Task: estimate the PBE0 result for perovskite PrScO3.
Answer: static permittivity 23
Measurements on PrScO3 (Pnma) find a static permittivity of 29 (film, along b, microwave microscopy).

Task: estimate the r2SCAN+D3 result for BIBO (BiB3O6).
Answer: static permittivity 9
Measurements on it find a static permittivity of 12 (α, single crystal, 298 K, component eps11, constant stress).

Task: estimate the r2SCANh result for B2 Bi4 O9 in P21/c.
Answer: static permittivity 59

Q: What does r2SCAN0 give for 6H-perovskite Ba3MgSb2O9?
A: The static permittivity is 16.
Experiment gives Ba3MgSb2O9 (P63/mmc) a static permittivity of 21.5 (ceramic, at 5.1 GHz).

Task: estimate the r2SCAN0 result for cubic Na2WO4.
Answer: static permittivity 6
Measurements on it find a static permittivity of 5.6 (ceramic, microwave frequency).

Q: What does HSE06+D3 give for w-AlN?
A: The static permittivity is 8.
When it is measured, the static permittivity is 9 (approximate).

Task: estimate the r2SCAN+D3 result for oldhamite (CaS).
Answer: static permittivity 10
Experiment gives it a static permittivity of 9.3.

Task: estimate the r2SCAN+rVV10 result for triclinic TlSbS2.
Answer: static permittivity 46
When it is measured, the static permittivity is 11.891 (300 K).

Task: estimate the BLYP result for B2 CsBr.
Answer: static permittivity 12
When it is measured, the static permittivity is 6.38 (4.2 K).

Q: What does DFT (PBE) give for Bi12GeO20 in I23?
A: The static permittivity is 41.
When Bi12GeO20 (I23) is measured, the static permittivity is 40.

Task: estimate the r2SCAN0 result for perovskite KMgF3 in Pm-3m.
Answer: static permittivity 6
When it is measured, the static permittivity is 5.39 (single crystal, infrared reflectivity at room temperature).

Task: estimate the PBE+D3 result for distorted inverse spinel LiCuVO4.
Answer: static permittivity 15
Measurements on LiCuVO4 (Imma) find a static permittivity of 7.4 (single crystal, along a, 2 K, linear background of quasi-static polarisation loops).

Task: estimate the r2SCAN+rVV10, with HSE06's ε∞ result for GdAlO3 perovskite in Pnma.
Answer: static permittivity 19
Experimentally, it has a static permittivity of 18 (perovskite, ceramic, at microwave frequency).

Q: What does HSEsol give for barium gadolinium niobium oxide (Ba2GdNbO6) in I4/m?
A: The static permittivity is 45.
Experiment gives it a static permittivity of 40 (Hakki-Coleman resonator).

Q: What does r2SCAN+U, with HSE06's ε∞ give for columbite MnNb2O6?
A: The static permittivity is 23.
Measurements on MnNb2O6 (Pbcn) find a static permittivity of 20.9 (ceramic, at 6.8 GHz).

Task: estimate the r2SCAN0 result for Ba2 O7 Si2 Zn1 in C2/c.
Answer: static permittivity 9
In experiments on it, the static permittivity is 7 (polycrystal, microwave measurement).

Q: What does PBE+D3 give for 1T-ZrS2?
A: The static permittivity is 36.
Experimentally, ZrS2 (P-3m1) has a static permittivity of 34.5 (in the basal plane, infrared reflectivity).

Task: estimate the RPBE result for cubic BAs in F-43m.
Answer: static permittivity 10

Task: estimate the PBE0 result for double perovskite Sr2YTaO6.
Answer: static permittivity 27
When Sr(Y0.5Ta0.5)O3 (alloy, perovskite) is measured, the static permittivity is 28 (ceramic, microwave frequency).

Q: What does DFT (PBE) give for barium yttrium zinc oxide (BaY2ZnO5) in Pnma?
A: The static permittivity is 24.
Measurements on it find a static permittivity of 15.4 (ceramic, microwave frequency).

Task: estimate the DFT-LDA result for wurtzite CdS in P63mc.
Answer: static permittivity 9
In the lab, it shows a static permittivity of 8.9 (hexagonal, single crystal).

Task: estimate the revPBE result for double perovskite Ca2AlNbO6.
Answer: static permittivity 30
Experiment gives it a static permittivity of 27 (ceramic, at 7.02 GHz).

Task: estimate the r2SCAN+rVV10 result for double perovskite Sr2InNbO6 in P21/c.
Answer: static permittivity 24
Experimentally, Sr2InNbO6 (phase not stated) has a static permittivity of 26 (ceramic, microwave frequency).

Task: estimate the r2SCAN meta-GGA result for calcite-type MgCO3.
Answer: static permittivity 7
When it is measured, the static permittivity is 8.1 (298 K).